Computed values

SbNb$_{2}$BiO$_{10}$ in Pm / PBE / volume per atom: 14.4 A^3/atom
Y2CoTiO6 in P4/mmm / MACE-MPA-0 (machine-learned potential) / volume per atom: 11.5 A^3/atom
InGa2P3 in Imm2, at 8 GPa / PET-MAD-S 1.6 (machine-learned potential) / volume per atom: 20.1 A^3/atom
Au3CuSn4 in P2/m, -3% uniaxial strain along [001] / PBEsol / volume per atom: 21.3 A^3/atom
TiTa in Pm-3m / PBE / volume per atom: 17.5 A^3/atom
Th$_{2}$Sn$_{3}$Bi$_{3}$ in R-3m, uniaxially strained by -1.5% along [0001] / PBEsol / volume per atom: 27.4 A^3/atom
HfZr$_{2}$Ti$_{3}$N$_{6}$ in C2/m / PBEsol / volume per atom: 10.6 A^3/atom
WCrCuAl$_{5}$ in P4/mmm / PBE / volume per atom: 14.3 A^3/atom
IrPd$_{2}$Ni$_{5}$Si$_{8}$ in Pm / PBE / volume per atom: 13.3 A^3/atom
Cr2CoGa in Fm-3m, at 6 GPa / PBE / volume per atom: 12.5 A^3/atom
Ba$_{2}$ZrTiO$_{6}$ in P4/mmm, (100)-plane biaxial strain: +0.5% / rigid-ion Morse (force field) / volume per atom: 13.9 A^3/atom
YFe4Co3O12 in Im-3 / PBE+U / volume per atom: 10.4 A^3/atom
BaAl$_{2}$Si$_{2}$ in Pnma, (001)-plane biaxial strain: -2.25% / PET-OMAD-S (machine-learned potential) / volume per atom: 22.1 A^3/atom [experimental value: unstrained BaAl2Si2 (Pnma): volume = 23.12 Å³/atom (10 K, diffraction)]
BaCdPF in P4/nmm, (001)-plane biaxial strain: +3% / MACE-MPA-0 (machine-learned potential) / volume per atom: 24.1 A^3/atom
SnO in Fm-3m / PBE / volume per atom: 16.8 A^3/atom [experimental value: SnO (P4/nmm): volume = 17.48 Å³/atom (diffraction)]
fluorite-type AuIn$_{2}$ / r²SCAN+D4 / volume per atom: 23.3 A^3/atom [experimental value: volume = 22.91 Å³/atom (diffraction)]
GePb$_{3}$C$_{6}$ in Cm / PBE / volume per atom: 17.8 A^3/atom
zinc-blende aluminum phosphide, uniaxially strained by +3.6% along [110] / LDA / volume per atom: 20.4 A^3/atom
In2Al2PBi3 in Pmm2 / MACE-MPA-0+D3(BJ) (machine-learned potential) / volume per atom: 31.1 A^3/atom
Au$_{2}$C in P4$_{2}$/mnm / PET-MAD-S 1.6 (machine-learned potential) / volume per atom: 15.3 A^3/atom
NiAs-type magnesium telluride in P6$_{3}$/mmc, (10-10)-plane biaxial strain: +2% / BLYP / volume per atom: 29.1 A^3/atom [experimental value: unstrained MgTe (P63mc): volume = 33.00 Å³/atom (diffraction)]
Ga4PAs3 in Cm / r²SCAN / volume per atom: 22.1 A^3/atom
PtPdF$_{8}$ in C2, uniaxially strained by -0.5% along [100] / PBE / volume per atom: 13.6 A^3/atom
Ba$_{2}$Au$_{3}$Sb$_{3}$O$_{8}$ in R32, external pressure of 5 GPa / PBE / volume per atom: 15.9 A^3/atom